Calculated properties

Zn3InGaO6 in R3m (ε_[0001] = +1.5%, uniaxial) was studied in GGA-PBE, where its electron effective mass equals 0.16 m_e. Experimentally, unstrained Zn3InGaO6 (R-3m) has an electron mass of 0.2 m_e (Seebeck coefficient against carrier density).
Within DFT-LDA, a two-dimensional (2D) nanosheet of VWSe4 (in-plane strain: +2%, biaxial) is found to have a magnetic moment of 0.00 μB/atom.
Within GGA-PBE, B2 CoFe in Pm-3m is found to have a formation energy of -0.06 eV/atom.
Sn2Ge3S5 in C2/m was studied in GGA-PBEsol, where its density equals 4.889 g/cm³, its mean distance to the nearest neighbour equals 2.660 Å, its lattice constant a equals 13.03 Å, its lattice constant b equals 3.883 Å, its lattice constant c equals 9.488 Å and its β of the conventional cell equals 119.4 °.
Within DFT-LDA, FeNiB in Fmmm (biaxially strained by -1% in the (010) plane) is found to have a density of states within about 0.2 eV of the Fermi level of 0.781 states/eV per atom, a spin polarisation near the Fermi level of -22.16 % and a largest spin moment on one atom of 1.935 μB.
Within MACE-MPA-0+D3(BJ) (machine-learned potential), AuInI4 in C2/m (under 2 GPa) is found to have a volume of 31.1 Å³/atom.
Within DFT-LDA, aluminium oxide in R3m (biaxially strained by +0.75% in the (0001) plane) is found to have an energy relative to the unstrained cell of 1.700 meV/atom and a mean in-plane stress, positive in tension of 4.265 GPa.
Within GGA-PBE, IrCoNiAl in F-43m (remark: without LO-TO splitting) is found to have a highest zone-center phonon of 324 cm-1.
lead dichloride in P63mc was studied in rev-vdW-DF2, where its calculated smallest direct gap equals 3.019 eV. As measured, PbCl2 (orthorhombic, Pnma) has a band gap of 4.86 eV (5 K, from n=1 and n=2 excitons, assumed hydrogenic, exciton series).
Within PET-OMat-S (machine-learned potential), rock salt zinc(II) oxide in Fm-3m (biaxially strained by +0.8% in the (001) plane) is found to have an energy relative to the unstrained cell of 0.604 meV/atom and a mean in-plane stress, positive in tension of 1.186 GPa.
Within GGA-PBEsol, In2PSb in C222 is found to have a formation energy of 0.07 eV/atom.
LiBiTi2O6 in R3 was studied in GGA-PBEsol, where its hole mass (harmonic mean over directions) equals 1.992 m_e.
Within SevenNet-l3i5 (machine-learned potential), AgGeF6 in P-1 is found to have a bulk modulus of 22 GPa.
Within PET-OMat-S (machine-learned potential), TiZr2VSi4 in Pmm2 is found to have a formation energy of -0.44 eV/atom.
Within MACE-MPA-0 (machine-learned potential), Pt3In5Al in P3m1 is found to have a shear modulus (Hill average) of 24.35 GPa, a Young's modulus (Hill average) of 66.69 GPa, an elastic constant C11 of 120.2 GPa, an elastic constant C12 of 70.55 GPa, an elastic constant C13 of 64.66 GPa and an elastic constant C33 of 124.1 GPa.
Within GGA-PBE, a sheet of TiHfPTe2 is found to have a lattice constant a of 3.732 Å, a lattice constant b of 6.477 Å, a mean distance to the nearest neighbour of 2.662 Å and a height between the outermost atoms of 6.545 Å.
MnFeNi6 in Fm-3m was studied in GGA-PBE, where its density of states within about 0.2 eV of the Fermi level equals 0.752 states/eV per atom, its spin polarisation near the Fermi level equals -32.82 % and its largest spin moment on one atom equals 3.108 μB.
Within DFT-LDA, BaSrZr2O6 in Amm2 (initial space group Amm2) (remark: doubtful: it includes the strain energy of another functional's geometry) is found to have a formation energy of -3.63 eV/atom.
Within GGA-PBEsol, MgCd in Pm-3m (remark: without LO-TO splitting) is found to have a highest zone-center phonon of 184 cm-1.
LaAgO3 in Pm-3m was studied in LAK (remark: doubtful: it includes the strain energy of another functional's geometry), where its formation energy equals -1.77 eV/atom.
MoNbN2 in P-6m2 (ε_[0001] = +1.6%, uniaxial) was studied in GGA-PBE, where its mean transverse strain equals -0.374 %.
Zn4SSe2Te in Pmm2 (ε_[100] = -1%, uniaxial) was studied in GGA-PBEsol, where its hole mass (harmonic mean over directions) equals 0.237 m_e, its energy relative to the unstrained cell equals 0.624 meV/atom and its uniaxial stress, positive in tension equals -0.783 GPa.
Within PBE+D3(BJ), Mg2AsI in R3m is found to have a bulk modulus of 27 GPa.
Within r²SCAN+rVV10, BaSrHf2O6 in Amm2 (remark: doubtful) is found to have a hole mass (harmonic mean over directions) of 1.239 m_e.